Sc3B4 (space group Immm, no. 71) by PET-OMAD-S (machine-learned potential) => bulk modulus 130 GPa
SbSeCl (space group P21/m, no. 11), same cell size and shape as AsSeCl by rVV10 (remark: without LO-TO splitting) => highest zone-center phonon 235 cm-1
LaZn2GaGe (space group Imm2) by HSE12s+SOC => density of states within about 0.2 eV of the Fermi level 0.223 states/eV per atom
xenotime-type scandium arsenate by HSE06 => calculated band gap 5.95 eV
AuSn2In (space group P4/mmm, no. 123) by HSE06 => density of states within about 0.2 eV of the Fermi level 0.367 states/eV per atom
Pd3Se2 (space group R32), at 10 GPa by PBEsol+SOC => density of states within about 0.2 eV of the Fermi level 0.335 states/eV per atom
AgMgSbO4 (space group I-4, no. 82) by MACE-MPA-0 (machine-learned potential) (remark: without LO-TO splitting) => highest zone-center phonon 718 cm-1
Sr2CuGe (space group R3m, no. 160) by PBEsol (remark: without LO-TO splitting) => highest zone-center phonon 199 cm-1
GaAlN2 (space group R-3m), at 16 GPa by r2SCAN => calculated smallest direct gap 4.044 eV
SrTaPt (space group P4/nmm, no. 129) by HSE12s => volume 25.6 Å³/atom
ordered Mg0.5Cd0.5Te (space group P-4m2, no. 115) by PBEsol (remark: without LO-TO splitting) => highest zone-center phonon 256 cm-1
EuAg5 (space group F-43m, no. 216) by MACE-MPA-0 (machine-learned potential) => volume 21.3 Å³/atom [experiment: EuAg5 (P6/mmm): volume 21.17 Å³/atom (diffraction)]
Ag5Sn (space group P-62m, no. 189) by HSE06 => formation energy -0.02 eV/atom
Ag2Sc2S3Se (space group C2, no. 5), +2% equibiaxial strain in (001), other strain components zero by r2SCAN (remark: without LO-TO splitting) => highest zone-center phonon 331 cm-1
SnGeS2 (space group Cm) by LDA (remark: doubtful: it includes the strain energy of another functional's geometry) => formation energy -0.43 eV/atom
Pd4Cu (space group I4/mmm) by HSE06 (remark: doubtful) => density of states within about 0.2 eV of the Fermi level 0.853 states/eV per atom